Compound & Symmetry & Case & Functional & Remark & Result & experiment \\
\hline
InKS2 & I-4m2, #119 & - & PET-OMat-S+D3(BJ) (machine-learned potential) & - & volume 25.7 Å³ per atom & InKS2 (C2/c): volume = 27.91 Å³/atom (diffraction) \\
CdRu2V & Fm-3m, #225 & external pressure of 10 GPa & MS2 & - & density of states within about 0.2 eV of the Fermi level 1.038 states/eV per atom; mean Fermi velocity 2.745 10⁵ m/s & - \\
K2FrI2Cl & Cm, #8 & - & r²SCAN & - & formation energy -1.92 eV per atom & - \\
AlScPAs & R3m, #160 & biaxial ε∥ = -1%, (11-20) plane & GGA-PBEsol & without LO-TO splitting & highest zone-center phonon 420 cm⁻¹ & - \\